Task: estimate the DFT-LDA result for Nb$_{2}$Ta$_{2}$C$_{3}$Si [R3m, no. 160] (-1.5% strain applied along the [0001] axis).
Answer: mean density of states in a window of roughly ±0.2 eV centred on E$_{F}$ 0.541 states/eV per atom, strain-induced change in total energy 2.388 meV/atom and uniaxial normal stress (compression negative) -4.120 GPa

In the lab, InN (F-43m) shows a highest zone-centre phonon of 457 cm⁻¹ (film, Raman scattering).
Task: estimate the PET-OMat-S (machine-learned potential) result for InN [F-43m] (-1% uniaxial strain along [111]) (remark: without LO-TO splitting).
Answer: maximum zone-center phonon frequency (no LO-TO splitting) 439 cm-1

Q: What does SevenNet-0 (machine-learned potential) give for MoW$_{3}$O$_{12}$ [P4/mmm, no. 123] (under biaxial strain of -1% in the (001) plane)?
A: The strain-induced change in total energy is 5.556 meV/atom and the average in-plane stress (σ$_{xx}$ + σ$_{yy}$)/2 (tensile > 0) is -6.363 GPa.

Q: What does r2SCAN meta-GGA give for CdSnSb2 [I-42d] (-0.75% biaxial strain in the (001) plane)?
A: The out-of-plane strain normal to (001) is 0.906 %.